In experiments on SrFe2OSe2 (Pmmn), the ordered moment is 3.5 μB (for Fe, 10 K, neutron powder diffraction). HISS gives SrFe2OSe2 (Pmmn) (remark: not the ground state; doubtful: it relaxed to a cell whose proportions differ from the given one's by over 8%) a calculated widest band gap in the vicinity of the Fermi level of 2.981 eV, a calculated electronic gap between occupied and empty levels of 2.981 eV and a largest on-site spin moment of 3.400 Bohr magnetons.
TPSSh gives the point defect V_Mg (q = 0) (next to 3 S and 1 Se) in Mg2Cd2S3Se (Cm) (32-atom supercell) a calculated widest band gap in the vicinity of the Fermi level of 1.147 eV, a calculated electronic gap between occupied and empty levels of 0.613 eV, a net magnetic moment of the simulation cell (spin only) of 1.993 Bohr magnetons and a largest on-site spin moment of 0.311 Bohr magnetons.
DD-RSH-CAM predicts that Li2MgBr4 (Cmmm) has a calculated widest band gap in the vicinity of the Fermi level of 7.303 eV and a calculated electronic gap between occupied and empty levels of 7.303 eV.
DFT-LDA predicts that LuSi2NbO8 (I-4) has a calculated widest band gap in the vicinity of the Fermi level of 2.659 eV and a calculated electronic gap between occupied and empty levels of 2.659 eV.
HSE predicts that the point defect S_P (site 1 of 2) in YPSe (Cm) (1 of 10 replaced) has a calculated widest band gap in the vicinity of the Fermi level of 0.285 eV and a calculated electronic gap between occupied and empty levels of 0.000 eV.
DFT-LDA predicts that the point defect V_Cl (q = 0) in Cs2LiTlCl6 (Fm-3m) (30-atom supercell) (remark: doubtful: the moment doesn't fit the electron count, so bands are partly filled on this k-mesh) has a calculated widest band gap in the vicinity of the Fermi level of 2.123 eV and a calculated electronic gap between occupied and empty levels of 0.000 eV.
r²SCAN+D3(BJ) gives FrSnTe3 (P-1) a calculated widest band gap in the vicinity of the Fermi level of 1.047 eV and a calculated electronic gap between occupied and empty levels of 1.047 eV.
CAM-B3LYP gives the point defect S_O (2-fold site) in wolframite-type ZnWO4 (1 of 16 replaced) (remark: doubtful: it relaxed to a cell whose proportions differ from the given one's by over 8%) a calculated widest band gap in the vicinity of the Fermi level of 6.960 eV and a calculated electronic gap between occupied and empty levels of 6.960 eV.
HSE gives the point defect Sb_Se (site 1 of 2) in YSc2In3Se6 (C2/m) (1 of 18 replaced) a calculated widest band gap in the vicinity of the Fermi level of 0.571 eV and a calculated electronic gap between occupied and empty levels of 0.000 eV.
When AgGaS2 (I-42d) is measured, the band gap is 2.64 eV (chalcopyrite). r²SCAN0 predicts that chalcopyrite AgGaS2 has a calculated widest band gap in the vicinity of the Fermi level of 3.316 eV and a calculated electronic gap between occupied and empty levels of 3.316 eV.
r²SCAN+rVV10 gives Mg2Zn3S4Se (Cm) a calculated widest band gap in the vicinity of the Fermi level of 2.736 eV and a calculated electronic gap between occupied and empty levels of 2.736 eV.
AM05 predicts that the point defect S_N (next to 2 Sc and 4 Y) in Y3Sc2InN6 (P2/m) (1 of 12 replaced) has a calculated widest band gap in the vicinity of the Fermi level of 0.262 eV and a calculated electronic gap between occupied and empty levels of 0.000 eV.
When undoped H6PNO4 (I-42d) is measured, the optical gap is 6.8 eV (approximate one-photon absorption edge). DD-RSH-CAM predicts that the point defect Sb_P in H6PNO4 (I-42d) (1 of 4 replaced) has a calculated widest band gap in the vicinity of the Fermi level of 8.666 eV and a calculated electronic gap between occupied and empty levels of 8.666 eV.
GGA-PBEsol predicts that the point defect P_N in Ge2N2O (Cmc21) (dopant: P, 12.5%) has a calculated widest band gap in the vicinity of the Fermi level of 2.424 eV and a calculated electronic gap between occupied and empty levels of 2.424 eV.
HSE predicts that chalcopyrite CuBSe2 has a calculated widest band gap in the vicinity of the Fermi level of 2.418 eV and a calculated electronic gap between occupied and empty levels of 2.418 eV.
HSE predicts that MgGa2Te4 (I-4) has a calculated widest band gap in the vicinity of the Fermi level of 2.211 eV and a calculated electronic gap between occupied and empty levels of 2.211 eV.
In experiments on undoped TaNO (P21/c), the band gap is 2.4 eV (powder, metal-loaded photocatalyst). HSE predicts that the point defect Lu_Ta in β-TaNO (P21/c) (dopant: Lu, 6.25%) has a calculated widest band gap in the vicinity of the Fermi level of 1.566 eV, a calculated electronic gap between occupied and empty levels of 0.911 eV, a net magnetic moment of the simulation cell (spin only) of 2 Bohr magnetons and a largest on-site spin moment of 0.586 Bohr magnetons.
HSEsol gives the point defect Al_Zn (next to 4 Ir and 4 Zn) in TaIrZn2 (F-43m) (1 of 16 replaced) a calculated widest band gap in the vicinity of the Fermi level of 0.348 eV and a calculated electronic gap between occupied and empty levels of 0.000 eV.
HSE gives Ni substituting for Al in ZnAl2Te4 (P-42m) (1 in 8) (remark: doubtful) a calculated widest band gap in the vicinity of the Fermi level of 0.558 eV and a calculated electronic gap between occupied and empty levels of 0.556 eV.
In the lab, undoped Bi2Se3 (R-3m) shows an optical gap of 0.29 eV (295 K, onset of interband absorption in infrared transmittance). HISS gives the point defect Gd_Bi in paraguanajuatite (Bi2Se3) (1 of 14 replaced) a calculated widest band gap in the vicinity of the Fermi level of 1.166 eV, a calculated electronic gap between occupied and empty levels of 1.166 eV, a net magnetic moment of the simulation cell (spin only) of 7 Bohr magnetons and a largest on-site spin moment of 7.045 Bohr magnetons.
DFT-LDA predicts that the point defect V_S (q = 0) in AgHS (C2/m) (24-atom supercell) has a calculated widest band gap in the vicinity of the Fermi level of 1.023 eV and a calculated electronic gap between occupied and empty levels of 1.023 eV.
HSE03 gives the point defect V_Ga (q = 0) (site 2 of 5) in Ga5AlP5Sb (Pmm2) (24-atom supercell) (remark: doubtful) a calculated widest band gap in the vicinity of the Fermi level of 0.592 eV, a net magnetic moment of the simulation cell (spin only) of 0.250 Bohr magnetons and a largest on-site spin moment of 0.218 Bohr magnetons.
HSE06+D3(BJ) gives the point defect S_Se (q = 0) (site 1 of 6) in HfSnSSe3 (P3m1) (36-atom supercell) a calculated widest band gap in the vicinity of the Fermi level of 0.936 eV and a calculated electronic gap between occupied and empty levels of 0.936 eV.
HSE gives a neutral Li interstitial in TlHgInCl6 (P312) (27-atom cell) a calculated widest band gap in the vicinity of the Fermi level of 2.969 eV and a calculated electronic gap between occupied and empty levels of 0.000 eV.